Simulation summary

HSE run on Janus SnSSe in P3m1, As substituting for Se, 11.1% As (remark: doubtful: the moment doesn't fit the electron count, so bands are partly filled on this k-mesh) finished: computed width of the largest electronic gap close to E_F = 0.830 eV, computed gap between the highest occupied and lowest unoccupied levels = 0.000 eV, total magnetization of the cell = 0.503 Bohr magnetons, largest local spin magnetic moment μ_spin = 0.113 Bohr magnetons; vs lab value: SnSSe (alloy, P-3m1): band gap 1.59 eV (nanostructure, diffuse reflectance)
r²SCAN run on KMgScN2 in P-4m2, Bi substituting for Mg, 1 in 8 finished: computed width of the largest electronic gap close to E_F = 1.214 eV, computed gap between the highest occupied and lowest unoccupied levels = 0.000 eV
HSE06@PBE run on InGaAl2O6 in P1, neutral O vacancy (next to 2 Ga and 1 In), 30-atom cell finished: computed width of the largest electronic gap close to E_F = 3.107 eV, computed gap between the highest occupied and lowest unoccupied levels = 3.107 eV
HSEsol run on Zr3N4 in Fd-3m finished: computed width of the largest electronic gap close to E_F = 1.546 eV, computed gap between the highest occupied and lowest unoccupied levels = 1.546 eV; vs lab value: Zr3N4 (phase not stated): band gap 2.2 eV (approximate value)
PBE+D3(BJ) run on hexagonal InGaO3 in P63/mmc, neutral In vacancy, 30-atom cell finished: computed width of the largest electronic gap close to E_F = 1.576 eV, computed gap between the highest occupied and lowest unoccupied levels = 0.000 eV; vs lab value: undoped InGaO3 (β-Ga2O3 type, C2/m): band gap 3.3 eV (approximate)
GGA-PBEsol run on ZrHf₂SeS₅, neutral Hf-on-Zr antisite defect in a sheet, supercell size: 36 atoms finished: computed width of the largest electronic gap close to E_F = 0.931 eV, computed gap between the highest occupied and lowest unoccupied levels = 0.931 eV
HSE06@PBE run on orthorhombic AlIn₂N₃ in Imm2, neutral Al-on-In antisite defect, supercell size: 30 atoms finished: computed width of the largest electronic gap close to E_F = 1.727 eV, computed gap between the highest occupied and lowest unoccupied levels = 1.727 eV
r²SCAN+D3(BJ) run on hexagonal Al₂TeSe in P6₃mc finished: computed width of the largest electronic gap close to E_F = 1.267 eV, computed gap between the highest occupied and lowest unoccupied levels = 1.267 eV
HSE06@PBE run on monoclinic Sb₆SSe₂Te₆ in Cm, neutral S-on-Se antisite defect, supercell size: 30 atoms finished: computed width of the largest electronic gap close to E_F = 0.878 eV, computed gap between the highest occupied and lowest unoccupied levels = 0.878 eV
DFT-LDA run on theta-alumina, Zr on the Al site (4-fold site), 1-in-12 replacement finished: computed width of the largest electronic gap close to E_F = 3.980 eV, computed gap between the highest occupied and lowest unoccupied levels = 0.249 eV; vs lab value: undoped Al2O3 (θ, C2/m): band gap 7.4 eV
PBE+D3 run on orthorhombic cadmium sulfide (CdS) in Imm2, As on the S site, 12.5% As doping, +0.75% biaxial strain in the (110) plane finished: computed width of the largest electronic gap close to E_F = 0.599 eV, computed gap between the highest occupied and lowest unoccupied levels = 0.000 eV; vs lab value: undoped CdS (phase not stated): band gap 2.5 eV (macroscopic crystal)
r²SCAN+D3(BJ) run on trigonal Ga₃InSe₂S₂ in P3m1 finished: computed width of the largest electronic gap close to E_F = 1.336 eV, computed gap between the highest occupied and lowest unoccupied levels = 1.336 eV